First-principles data

According to hybrid DFT (HSE06), a 2D sheet of ordered Mo0.75W0.25SSe (remark: doubtful) has an ionization energy of 5.61 eV.
According to HSE06@PBE, BaCl2 [Pnma] (-2.4% biaxial strain in the (001) plane) has a theoretical smallest direct gap of 6.121 eV.
At the PET-OMat-S (machine-learned potential) level, In2Ga2NAs3 [R3m] shows a ΔHf of -0.10 eV per atom.
According to DFT (PBEsol), FeSn2 [I4/mcm] (↑↓↑↓ spin stacking of (110) planes) has a magnetization M of 0.00 Bohr magnetons per atom.
According to GW (G₀W₀@PBE), tetragonal PbTiO3 (-0.8% (001) biaxial strain) has a theoretical energy gap of 3.30 eV.
According to DFT (r2SCAN), ordered Si0.5Ge0.5 [I-4m2] has an electronic density of states near the Fermi level (within about 0.2 eV) of 0.339 states/eV per atom and an average band velocity magnitude at EF of 13.59 10⁵ m/s.
At the revTPSS level, ZnMnTe2 [Pmmm] ((010) in-plane biaxial strain of +2.25%, no out-of-plane cell relaxation) shows an electronic density of states near the Fermi level (within about 0.4 eV) of 0.252 states/eV per atom and a largest atomic spin magnetic moment of 4.118 μB.
According to rigid-ion Morse (force field), magnesiochromite (MgCr2O4) (remark: not the ground state) has a volume of 10.6 Å3/atom. When it is measured, the volume is 10.33 Å³/atom (diffraction).
According to DFT (PBEsol), bridgmanite (MgSiO3) has a ΔHf of -2.76 eV per atom. Experimentally, it has a formation enthalpy of -1450 kJ/mol (perovskite, 298 K).
At the DFT (LDA) level, a sheet of ZrNCl (+0.75% uniaxial strain in its plane, at right angles to a shortest lattice vector) shows a theoretical energy gap of 1.89 eV.
According to PET-OMat-S (machine-learned potential), ScMoC2 [P63/mmc] has an elastic constant C44 of 133.8 GPa, a ν_VRH of 0.236, a polycrystalline longitudinal sound velocity of 8.137 km/s, a S-wave velocity of the polycrystalline material of 4.785 km/s and a Debye temperature ΘD from the average sound velocity of 707.6 K.
At the DFT (r2SCAN) level, ordered In0.5Ga0.5AlO3 [R3] (under uniaxial strain of +3% in the [11-20] direction) shows a theoretical smallest direct gap of 3.393 eV.
At the DFT (PBEsol) level, delafossite CuYO2 [R-3m] shows a volume of 15.1 Å3/atom.
At the DFT (r2SCAN) level, Ga2AlSbAs2 [I-4m2] shows a conduction-band effective mass of 0.07 m₀.
According to DFT (PBEsol), ordered Hf0.5Ti0.5N [P3m1] has a ΔHf of -1.94 eV per atom.
At the GFN1-xTB (tight binding) level, Zr2SnPtS8 [C2/m] (+2.4% (100) biaxial strain) shows a theoretical energy gap of 0.32 eV.
At the DFT (PBEsol) level, TiW [Cmmm] (under +1.2% shear between [010] and [100]) shows an electronic density of states near the Fermi level (within about 0.2 eV) of 1.355 states/eV per atom, an average band velocity magnitude at EF of 4.163 10⁵ m/s, a strain energy per atom of 0.533 meV/atom and a shear stress τ of 0.932 GPa.
At the RPBE+D3 level, ordered ZnS0.5Te0.5 [P3m1] (under +3.38% shear between [1-100] and [11-20]) shows a conduction-band effective mass of 0.12 m₀.
At the DFT (r2SCAN) level, LuBa2Cu3O6 [P4/mmm] (-1% (110) biaxial strain) shows a perpendicular strain ε⊥ along the (110) normal of 0.538 %.
According to DFT (PBEsol), a 2D sheet of SnO2 has a ΔHf of -1.56 eV per atom.
At the PET-OMat-S (machine-learned potential) level, Cs2TiF6 [P-3m1] shows a volume of 19.8 Å3/atom. In the lab, it shows a volume of 18.59 Å³/atom (295 K, diffraction).
At the PBE+U level, ScV2SbO6 [R3] shows a magnetization M of 0.00 Bohr magnetons per atom.
At the HSE06@PBE level, SnSiGeO6 [P2] shows a theoretical smallest direct gap of 4.558 eV.
According to MACE-MPA-0 (machine-learned potential), InAuSb2 [P-4m2] has a volume of 32.9 Å3/atom.
At the DFT (PBE) level, TiSi [Cmmm] (under uniaxial strain of +1.5% in the [001] direction) shows a unit cell dimension a of 3.624 Å, a unit cell dimension b of 4.185 Å, a length of lattice vector c of 3.858 Å, a crystal density of 4.310 g/cm3, a mean nearest-neighbor separation of 2.647 Å and a distance from silicon to the closest atom in its first coordination shell of 2.647 Å. Experimentally, unstrained TiSi (Pnma) has a density of 4.21 g/cm³ (X-ray).
According to PBE+U, Ca2CoGe2O7 [P-421m] has a unit cell dimension a of 8.055 Å and a length of lattice vector c of 5.228 Å.
At the DFT (PBEsol) level, B2 MgAg [Pm-3m] shows an electronic density of states near the Fermi level (within about 0.2 eV) of 0.276 states/eV per atom and an average band velocity magnitude at EF of 12.68 10⁵ m/s.
According to PET-OMAD-S (machine-learned potential), Al6N3PAs2 [Cm] (under uniaxial strain of -1.5% in the [001] direction) has a volume of 15.2 Å3/atom.
According to BLYP, KBr [F-43m] (remark: without LO-TO splitting) has a highest Γ-point phonon frequency of 108 cm^-1. As measured, KBr (Fm-3m) has a highest zone-centre phonon of 115 cm⁻¹ (film, far-infrared transmission).
At the rigid-ion Morse (force field) level, CaZnO2 [P-6m2] shows an elastic constant C11 of 105.2 GPa, an elastic constant C12 of 143.6 GPa, an elastic constant C13 of 50.82 GPa, an elastic constant C33 of 235.1 GPa and an elastic constant C44 of 50.82 GPa.
At the DFT (PBEsol) level, CSi5 [P3m1] shows a volume of 16.6 Å3/atom.
According to DFT (LDA), GeC5 [P3m1] has a theoretical energy gap of 0.92 eV.